Calculated properties

* Al2Cr3MoC2 (P3m1, #156): r²SCAN electronic DOS in a window of about ±0.2 eV centered on the Fermi energy 0.673 states/eV per atom
* Heusler AlCo2Ta: HSE06 electronic DOS in a window of about ±0.2 eV centered on the Fermi energy 0.134 states/eV per atom, spin polarization near the Fermi level 96.94 %, max. atomic spin moment ms 1.321 μ_B; vs expt.: ordered moment = 0.75 μB (for Co)
* δ-Ni2Al3: GGA-PBEsol electronic DOS in a window of about ±0.2 eV centered on the Fermi energy 0.266 states/eV per atom
* SnCd2PbSe4 (Pmmm, #47): GGA-PBEsol electronic DOS in a window of about ±0.2 eV centered on the Fermi energy 0.170 states/eV per atom